[r2SCAN+U] Na2Co(SeO4)2·2H2O (P-1): volume = 10.8 Å³/atom
[r2SCAN+U] FeHPO4 (P21, no. 4): magnetic moment = 0.00 μB/atom
[r2SCAN+rVV10] BaCuScSe3 (Cmcm, no. 63): magnetic moment = 0.00 μB/atom
[r2SCAN] KBaLaI6 (Fdd2, no. 43): formation energy = -1.82 eV/atom
[r2SCAN] NaBiAl2O6 (R3, no. 146): formation energy = -2.20 eV/atom
[r2SCAN+rVV10] Cu2CdSiS4 (Pmn21): volume = 18.9 Å³/atom [experimental value: volume 19.24 Å³/atom (diffraction)]
[r2SCAN+U] manganese difluoride (MnF2) (Pbcn, no. 60): density = 3.98 g/cm³, energy above competing phases = -333 meV/atom [experimental value: density 3.99 g/cm³ (orthorhombic high-pressure phase (II), X-ray density, X-ray diffraction)]
[r2SCAN] CaGdCu2Ge2 (P-3m1, no. 164): largest atomic moment = 7.06 μB, magnetisation = 0.68 T, size of the spin polarisation at Fermi level = 2 %, lead of parallel spins over the best other order = -7.8 meV per magnetic atom
[r2SCAN] EuMnSi (P4/nmm, no. 129): bulk modulus = 52 GPa
[r2SCAN] Ti3FeB5 (Amm2, no. 38): density = 5.04 g/cm³, energy above competing phases = 83 meV/atom, cohesive energy = 6.40 eV/atom, states at Fermi level = 0.19 per eV per atom
[HSE06] Tl2PbO2 (Pnma): calculated least direct gap = 1.24 eV
[PBE] Y3Co2 (Pnnm, no. 58): formation energy = -0.17 eV/atom
[an optimally tuned hybrid with spin-orbit coupling] LiNbMoO6 (P-421m): calculated band gap = 3.71 eV
[HSE06] KLi6AsSe2 (R-3m, no. 166): calculated least direct gap = 2.64 eV
[r2SCAN+rVV10] RbCuO2 (Pmmm): volume = 15.3 Å³/atom [experimental value: RbCuO2 (Cmcm): volume 19.50 Å³/atom (diffraction)]
[r2SCAN+U] Fe3CrO6 (Cmc21, no. 36): calculated band gap = 1.42 eV